Calculated properties

| Crystal | Space group | System | Method | Remark | Volume per atom [Å^3/atom] | experimental value |
|---|---|---|---|---|---|---|
| Co4GeSi3 | P21 | - | DFT (PBEsol) | - | 11.7 | - |
| cobalt ferrite | Fd-3m, #227 | at 5 gigapascals | DFT (PBEsol) | - | 9.1 | - |
| TiS2 | P42/nmc | at 4 GPa | DFT (PBEsol) | - | 16.9 | TiS2 (C2/m) at ambient pressure: volume 39.12 Å³/atom (diffraction) |
| GeBiSbSe4 | I-4m2, #119 | at 4 gigapascals | DFT-LDA | - | 24.8 | - |
| hexagonal cadmium selenide | - | uniaxially strained by -3% along [0001] | bond-order (force field) | - | 27.3 | unstrained CdSe (P63mc): volume 28.05 Å³/atom (diffraction) |
| CaGe2 | P6/mmm | - | PET-OMat-S (machine-learned potential) | - | 23.6 | - |
| ordered Sn0.1Si0.4Ge0.5 | Imm2, #44 | +2% biaxial strain parallel to (001) | PET-OMAD-S (machine-learned potential) | - | 22.9 | - |
| AgInO2 | P3m1 | - | DFT (PBEsol) | - | 16.1 | AgInO2 (R-3m): volume 14.63 Å³/atom (diffraction) |
| ZrSiO4 | Cmmm | - | rigid-ion Morse (force field) | doubtful: it relaxed to a cell whose proportions differ from the given one's by over 8% | 10.5 | ZrSiO4 (I41/amd): volume 10.95 Å³/atom (diffraction) |
| CsCl-type cesium bromide | Pm-3m, #221 | +2.4% biaxial strain parallel to (110) | PET-OMAD-S (machine-learned potential) | - | 39.2 | - |
| Lu2GaP3 | P-6m2 | - | r2SCAN meta-GGA | - | 20.1 | - |
| LiF | Fm-3m | - | SevenNet-l3i5 (machine-learned potential) | - | 8.5 | volume 8.17 Å³/atom (diffraction) |
| Mn2BeS2Se | P3m1, #156 | - | r2SCAN meta-GGA | not the ground state | 20.6 | - |
| InGaPSb | R3m, #160 | uniaxially strained by +0.8% along [0001] | LAK | - | 28.8 | - |
| BiTh2N2 | I4/mmm, #139 | at 2 gigapascals | optB86b-vdW | - | 22.4 | BiTh2N2 (I4/mmm) at ambient pressure: volume 22.62 Å³/atom (diffraction) |
| MoW3S4Se4 | Pmm2, #25 | -1% biaxial strain parallel to (010) | PBE+D3(BJ) | - | 18.3 | - |
| TiBiO3 | R-3c, #167 | - | r2SCAN meta-GGA | - | 12.1 | - |
| Cr3Ta3N4 | P4mm, #99 | - | PET-OMat-S (machine-learned potential) | - | 10.8 | - |
| GaInSTe | Fmmm, #69 | - | DFT (PBEsol) | - | 25.4 | - |
| wurtzite gallium phosphide | P63mc, #186 | uniaxially strained by +0.8% along [11-20] | DFT (PBEsol) | - | 20.2 | unstrained GaP (F-43m): volume 20.24 Å³/atom (diffraction) |
| Bi3TeSe2 | P-3m1 | - | GFN1-xTB (tight binding) | - | 28.1 | - |
| In6P5As | C222, #21 | +2% biaxial strain parallel to (001) | PET-OMAD-S (machine-learned potential) | - | 26.3 | - |
| AlGaInP3 | P3m1, #156 | - | PET-OMAD-S+D3(BJ) (machine-learned potential) | - | 21.3 | - |
| PbHfSrBaO6 | F-43m, #216 | - | SevenNet-l3i5 (machine-learned potential) | - | 15.3 | - |
| Ni4AgCuSn2 | R-3m | - | PW91 | - | 14.2 | - |
| FeTiBi2O6 | Amm2, #38 | - | DFT (PBE) | doubtful: it relaxed to a cell whose proportions differ from the given one's by over 8% | 15.7 | - |
| YbZnS2 | R-3m | at 2 GPa | DFT (PBE) | - | 18.9 | - |
| PZT 50/50 | I4/m, #87 | +2% biaxial strain parallel to (110) | DFT (PBEsol) | - | 13.3 | - |
| GeSi3 | Cmcm | - | r2SCAN meta-GGA | - | 20.7 | - |
| Pb2GeSiO8 | C2/m, #12 | - | SevenNet-l3i5 (machine-learned potential) | - | 11.6 | - |
| AlB3N4 | Imm2 | - | r2SCAN+rVV10 | - | 9.9 | - |
| In2Cu3Li | P-6m2, #187 | - | DFT (PBE) | - | 18.8 | - |